{"compound": "EuSrTi2O6", "space_group": "I-42m", "system": "-1% biaxial strain in the (100) plane", "method": "PBEsol", "net magnetic moment μ [μB per atom]": 0.68}
{"compound": "FeCoPdNi", "space_group": "Pmmm", "method": "revTPSS", "net magnetic moment μ [μB per atom]": 1.40, "measured": "Fe0.25Co0.25Ni0.25Pd0.25 (alloy, Fm-3m): saturation moment per atom = 1.458 μB (50 K, isothermal magnetization curve)"}
{"compound": "NaEuZn2", "space_group": "P4/mmm", "method": "WC", "net magnetic moment μ [μB per atom]": 0.00}
{"compound": "CaMnSe3", "space_group": "I4/m", "system": "+1.5% biaxial strain in the (110) plane", "method": "PBE", "remark": "not the ground state; doubtful: the cells may differ in a second way, such as a distortion that only some of them made, so their differences needn't come from the stated change", "net magnetic moment μ [μB per atom]": 0.06}